First-principles data

r²SCAN gives triclinic FeN4 (iron tetranitride) (space group No. 2) an a of 2.960 angstrom, a b lattice parameter of 3.747 angstrom and a unit-cell edge length c of 3.768 angstrom.
r²SCAN gives mercury at the cadmium position in cubic rubidium calcium cadmium fluoride Rb2CaCdF6 (space group No. 225) (sublattice concentration 1/4) an a of 8.896 angstrom, an average of the 6 shortest interatomic distances from the doping site of 2.263 angstrom and an atomic volume change ΔΩ/Ω0 of 1.104 %.
PBEsol predicts that monoclinic cesium silver sulfide CsAgS3 (space group No. 15) (remark: without LO-TO splitting) has a maximum zone-center phonon frequency (no LO-TO splitting) of 415 cm-1.
LDA predicts that a slab model of the (110) surface of ruthenium platinum phosphide RuPtP (ca. 8 Å thick, outermost platinum exchanged for gold) has a density of states N(E) averaged over approximately EF ± 0.2 eV of 0.574 states/eV per atom.
r²SCAN predicts that a neutral missing platinum atom (site 3 of 3) in orthorhombic lanthanum platinum aluminum silicide La2Pt4AlSi3 (space group No. 21) (periodic cell with 30 atoms) has an avg. 1NN radial relaxation around the defect (+ outward, − inward) of 0.026 angstrom and a maximum displacement of a host atom from its unrelaxed position of 0.197 angstrom.
HSE03+SOC gives BaMg2Ge2 (space group I4/mmm) a computed bandgap energy of 0.00 eV.
r2SCANh gives Li2B2S5 (space group Cmcm) a computed largest Eg near the Fermi energy of 3.396 eV and a computed gap between the highest occupied and lowest unoccupied levels of 3.396 eV.
HSE06 predicts that the (110) surface of orthorhombic ordered CdSe0.5Te0.5 (space group No. 26) (11.5 Å thick) has a valence band maximum below the vacuum level of 5.99 eV.
PBEsol predicts that Cu3Au-type GeMn3 has a density of states N(E) averaged over approximately EF ± 0.4 eV of 1.186 states/eV per atom, a spin polarization P close to the Fermi level of 48.61 % and a largest atomic spin magnetic moment of 1.708 μB. Measurements on it find an ordered moment of 0.87 μB (powder, for Mn, saturation magnetisation per Mn).
PBEsol predicts that the (10-10) surface of hexagonal Nb (niobium) (space group No. 194) (4.7 Å thick) has a density of states N(E) averaged over approximately EF ± 0.2 eV of 1.706 states/eV per atom.
SevenNet-l3i5 (machine-learned potential) predicts that trigonal molybdenum aluminum nitride MoAlN2 (space group No. 156) has a G_Hill of 58.17 GPa, a Hill-averaged Young's modulus of 160.4 GPa, a C11 of 296.2 GPa, a C12 of 158.4 GPa, a C13 of 173.5 GPa and a C33 of 406.0 GPa.
PBEsol predicts that lanthanum at the calcium position (4-fold site) in orthorhombic calcium palladium nitride Ca4PdN2 (space group No. 63) (sublattice concentration 1/16) has an energy of substitution of -0.90 eV.